Computed values

| compound | symmetry | theory | formation energy [eV per atom] | measured |
|---|---|---|---|---|
| Li7Si2NO10 | Cm | r2SCAN meta-GGA | -2.16 | - |
| AgCr2O12S2 | P-1 | r2SCAN meta-GGA | -1.41 | - |
| WNbMnO6 | P42nm | r²SCAN+U | -2.48 | - |
| BiBa2Rb3I4 | P2/m | r2SCAN meta-GGA | -1.65 | - |
| Eu3SiO | Pm-3m | r2SCAN meta-GGA | -1.54 | - |
| LaLi8Si4 | I4/mmm | DFT (PBE) | -0.22 | - |
| Ca4NiO5 | P21/m | r²SCAN+U | -2.83 | - |
| ordered Sn0.1Ge0.9 | I-4 | r2SCAN meta-GGA | 0.02 | - |
| WTaKN4 | I-4 | r²SCAN+rVV10 | -0.81 | - |
| Cd2Ba6Li2S9 | P-3m1 | r²SCAN+rVV10 | -1.89 | - |
| ReCl4 | P2/c | r²SCAN+rVV10 | -0.88 | - |
| BeSrGe | P-6m2 | r2SCAN meta-GGA | -0.44 | - |
| MnN2H6I2 | Pbam | r²SCAN+rVV10 | -0.58 | MnN2H6I2 (phase not stated): formation enthalpy = -124.7 kcal/mol (single crystal, 298 K) |
| CaCdS2 | P3m1 | r2SCAN meta-GGA | -1.53 | - |
| CoFeO2(OH)2 | Pm | r²SCAN+U | -1.30 | - |
| Ti3Se4 | P63/m | r2SCAN meta-GGA | -1.37 | - |
| Rb3V5O14 | P31m | r²SCAN+U | -2.41 | - |
| Ni4RbS4 | Cmmm | r²SCAN+rVV10 | -0.58 | - |
| Tl2EuF8 | I4/mmm | r²SCAN+rVV10 | -2.68 | - |
| ordered Cs0.75Li0.25Sn | P21 | r2SCAN meta-GGA | -0.40 | - |
| LiMnTe2 | I-42d | DFT (PBE) | -0.36 | - |
| Zn4RbP3 | R-3m | LAK | -0.45 | - |
| RuLa2LiO6 | P42/n | r2SCAN meta-GGA | -2.70 | - |
| tin | C2/m | DFT (PBE) | 0.04 | Sn (gray, Fd-3m): formation enthalpy = -2 kJ/mol (298.15 K) |
| NaB2F7 | Cc | DFT (PBE) | -2.89 | - |
| MnAgKCl6 | I-4 | r²SCAN+U | -1.20 | - |
| L10 iron platinum | - | DFT (PBE) | -0.23 | formation enthalpy = -45.9 kJ/mol (give or take 0.02) |
| Ni4MgLaH7 | F-43m | r2SCAN meta-GGA | -0.27 | - |
| NiCrP | Pnma | DFT (PBE) | -0.53 | - |
| Fe2Cs3O5 | C2 | r²SCAN+U | -1.59 | - |
| Cs2ZrI6 | Fm-3m | rev-vdW-DF2 | -1.30 | - |
| IrCoFe2 | Fm-3m | r²SCAN+rVV10 | -0.17 | - |